tetragonal CuMnSb in I4̄m2, #119, +1% uniaxial strain parallel to [110] | GGA-PBEsol | density of states within about 0.4 eV of the Fermi level: 0.401 states/eV per atom | largest spin moment on one atom: 3.834 μB | energy relative to the unstrained cell: 0.285 meV/atom | uniaxial stress, positive in tension: 0.587 GPa [experiment: unstrained CuMnSb (cubic half-Heusler, F-43m): ordered moment = 3.95 μB (for Mn)]
trigonal Cd₃MnAs₂I₂ in P3m1, #156, ferromagnetic order | GGA-PBEsol (remark: doubtful) | density of states within about 0.4 eV of the Fermi level: 0.184 states/eV per atom | spin polarisation near the Fermi level: -47.23 %
monoclinic Ti₆GaAl₅ in C2/m, #12 | GGA-PBEsol | density of states within about 0.4 eV of the Fermi level: 0.859 states/eV per atom
TiMo2SnS8 in C2/m, +0.8% biaxial strain in the (001) plane | GGA-PBE | density of states within about 0.4 eV of the Fermi level: 0.503 states/eV per atom | energy relative to the unstrained cell: 0.617 meV/atom | mean in-plane stress, positive in tension: 0.770 GPa
orthorhombic In₆SbBi₅ in Pmm2, #25, under biaxial strain of +2% in the (001) plane, other dimensions fixed | WC (remark: doubtful) | density of states within about 0.4 eV of the Fermi level: 0.336 states/eV per atom
tetragonal Ba₄ScSbTa₂O₁₂ in P4/mmm, #123 | vdW-DF-cx | density of states within about 0.4 eV of the Fermi level: 0.122 states/eV per atom
tetragonal Pd₃Ni₄Ge₄Si in I4mm, #107, -1% equibiaxial strain in (001) | AM05 | density of states within about 0.4 eV of the Fermi level: 0.418 states/eV per atom
rock-salt AlSb in Fm-3m | GGA-PBE | density of states within about 0.4 eV of the Fermi level: 0.511 states/eV per atom
magnetite (Fe3O4) in Fd-3m | DFT-LDA | density of states within about 0.4 eV of the Fermi level: 0.464 states/eV per atom | spin polarisation near the Fermi level: -78.43 % | largest spin moment on one atom: 3.694 μB [experiment: ordered moment = 3.7 μB (powder, for Fe, 298 K, B (octahedral) site, room temperature uncertain)]
monoclinic Hf₃Ti₅Si₈ in Pm, #6, +0.5% equibiaxial strain in (001) | GGA-PBE (remark: doubtful: the average over energy may be far from the value at the Fermi level itself, and can even change the other way) | density of states within about 0.4 eV of the Fermi level: 0.395 states/eV per atom
YSc4AlN6 in P4mm, +2% biaxial strain in the (001) plane, other dimensions held | vdW-DF-C09 (remark: doubtful: the average over energy may be far from the value at the Fermi level itself, and can even change the other way) | density of states within about 0.4 eV of the Fermi level: 0.033 states/eV per atom
tetragonal W₆PtAl in P4̄m2, #115 | vdW-DF-C09 | density of states within about 0.4 eV of the Fermi level: 0.647 states/eV per atom
orthorhombic VTa₂NbO₈ in Pmmm, #47 | PBE+U | density of states within about 0.4 eV of the Fermi level: 0.313 states/eV per atom | spin polarisation near the Fermi level: 9.58 % | largest spin moment on one atom: 1.873 μB
hexagonal MgMn₆Sn₆ in P6/mmm, #191 | DFT-LDA | density of states within about 0.4 eV of the Fermi level: 0.671 states/eV per atom | spin polarisation near the Fermi level: -22.75 % | largest spin moment on one atom: 2.193 μB [experiment: ordered moment = 2.32 μB (powder, for Mn, 2 K, neutron diffraction)]
rhombohedral La₂Zn₁₇ in R3̄m, #166 | GGA-PBE | density of states within about 0.4 eV of the Fermi level: 0.276 states/eV per atom
Al4TaC4 in P-3m1 | LAK | density of states within about 0.4 eV of the Fermi level: 0.090 states/eV per atom
orthorhombic Hf₂ZrTaO₈ in Amm2, #38, -3% uniaxial strain parallel to [010] | GGA-PBEsol (remark: doubtful: the average over energy may be far from the value at the Fermi level itself, and can even change the other way) | density of states within about 0.4 eV of the Fermi level: 0.323 states/eV per atom
trigonal Hf₅ZrCN₅ in P3m1, #156, external pressure of 8 GPa | GGA-PBEsol | density of states within about 0.4 eV of the Fermi level: 0.277 states/eV per atom
hexagonal DyLaRu₆C₄ in P6/mmm, #191, +2.4% equibiaxial strain in (112̄0) | GGA-PBE | density of states within about 0.4 eV of the Fermi level: 0.715 states/eV per atom | spin polarisation near the Fermi level: -37.71 % | largest spin moment on one atom: 4.692 μB | mean in-plane stress, positive in tension: 10.58 GPa
tetragonal NbNi₉Ga₂ in P4/mmm, #123, +1% equibiaxial strain in (001) | LAK (remark: doubtful: the average over energy may be far from the value at the Fermi level itself, and can even change the other way) | density of states within about 0.4 eV of the Fermi level: 0.520 states/eV per atom
La2Ba2CuO6 in I4/mmm | vdW-DF-C09 (remark: doubtful) | density of states within about 0.4 eV of the Fermi level: 0.102 states/eV per atom
orthorhombic CoMoSi₄ in Cmme, #67 | r²SCAN | density of states within about 0.4 eV of the Fermi level: 0.431 states/eV per atom
InAl5N3As3 in P3m1, at 8 GPa | r2SCAN+D3(BJ) | density of states within about 0.4 eV of the Fermi level: 0.232 states/eV per atom
PdNiSi4 in R-3m | GGA-PBE | density of states within about 0.4 eV of the Fermi level: 0.295 states/eV per atom